Computed values

DFT (r2SCAN) run on PdAuGa4 [P4/mmm] finished: shear modulus of elasticity = 19.1 GPa, Young's modulus (Y) = 53.6 GPa, Poisson's ratio (μ) = 0.41, ρ = 8.93 g/cm³, bulk modulus −V(∂P/∂V) = 95.1 GPa, universal anisotropic index = 0.78
r2SCAN+U run on triclinic V12La11O36 [P1, No. 1] finished: shear modulus of elasticity = 84.2 GPa, Young's modulus (Y) = 218 GPa, Poisson's ratio (μ) = 0.29, ρ = 6.31 g/cm³, bulk modulus −V(∂P/∂V) = 175 GPa, universal anisotropic index = 0.08
r2SCAN+rVV10 run on orthorhombic Mn3Rb2S4 [Ibam, No. 72] finished: shear modulus of elasticity = 18.8 GPa, Young's modulus (Y) = 47.3 GPa, Poisson's ratio (μ) = 0.26, ρ = 3.56 g/cm³, bulk modulus −V(∂P/∂V) = 32.2 GPa, universal anisotropic index = 0.10; vs experimental value: density 3.42 g/cm³ (orthorhombic, Cs2Mn3S4 type, single crystal, X-ray)
DFT (r2SCAN) run on NaBa4B10O18ClF2 [P21/c] finished: shear modulus of elasticity = 35.4 GPa, Young's modulus (Y) = 92.4 GPa, Poisson's ratio (μ) = 0.30, ρ = 3.91 g/cm³, bulk modulus −V(∂P/∂V) = 77.8 GPa, universal anisotropic index = 2.4
DFT (r2SCAN) run on tetragonal ZrLa4N5 [I4, No. 79] finished: shear modulus of elasticity = 69.9 GPa, Young's modulus (Y) = 177 GPa, Poisson's ratio (μ) = 0.27, ρ = 6.91 g/cm³, bulk modulus −V(∂P/∂V) = 125 GPa, universal anisotropic index = 0.15
DFT (r2SCAN) run on Zr5Si2Sb2 [Cmce] finished: shear modulus of elasticity = 31.5 GPa, Young's modulus (Y) = 86.8 GPa, Poisson's ratio (μ) = 0.38, ρ = 6.67 g/cm³, bulk modulus −V(∂P/∂V) = 119 GPa, universal anisotropic index = 22
DFT (r2SCAN) run on rhombohedral Ru3V2Ge2 [R3m, No. 160] finished: shear modulus of elasticity = 95.2 GPa, Young's modulus (Y) = 251 GPa, Poisson's ratio (μ) = 0.32, ρ = 9.03 g/cm³, bulk modulus −V(∂P/∂V) = 229 GPa, universal anisotropic index = 0.11
DFT (r2SCAN) run on tetragonal FeMgGe4 [I4/mcm, No. 140] finished: shear modulus of elasticity = 61.0 GPa, Young's modulus (Y) = 138 GPa, Poisson's ratio (μ) = 0.13, ρ = 6.24 g/cm³, bulk modulus −V(∂P/∂V) = 59.9 GPa, universal anisotropic index = 0.58
r2SCAN+rVV10 run on triclinic BiN3S4Cl4 [P-1, No. 2] finished: shear modulus of elasticity = 6.7 GPa, Young's modulus (Y) = 17.4 GPa, Poisson's ratio (μ) = 0.31, ρ = 3.04 g/cm³, bulk modulus −V(∂P/∂V) = 14.6 GPa, universal anisotropic index = 1.5
DFT (r2SCAN) run on monoclinic CuIr2Ca8 [Cm, No. 8] finished: shear modulus of elasticity = 13.9 GPa, Young's modulus (Y) = 36.2 GPa, Poisson's ratio (μ) = 0.30, ρ = 3.93 g/cm³, bulk modulus −V(∂P/∂V) = 30.4 GPa, universal anisotropic index = 1.0
DFT (r2SCAN) run on thortveitite-type YPS finished: shear modulus of elasticity = 62.4 GPa, Young's modulus (Y) = 164 GPa, Poisson's ratio (μ) = 0.32, ρ = 4.01 g/cm³, bulk modulus −V(∂P/∂V) = 145 GPa, universal anisotropic index = 1.4; vs experimental value: shear modulus 65 GPa, Young's modulus 188 GPa (beta (type C), ceramic, 300 K, nanoindentation), Poisson's ratio 0.32, density 4.05 g/cm³ (keiviite, monoclinic, thortveitite group); Y2Si2O7 (γ, P21/c): bulk modulus 112 GPa (ceramic)
DFT (r2SCAN) run on monoclinic strontium selenite [P2_1/c, No. 14] finished: shear modulus of elasticity = 27.1 GPa, Young's modulus (Y) = 69.3 GPa, Poisson's ratio (μ) = 0.28, ρ = 4.45 g/cm³, bulk modulus −V(∂P/∂V) = 49.5 GPa, universal anisotropic index = 1.5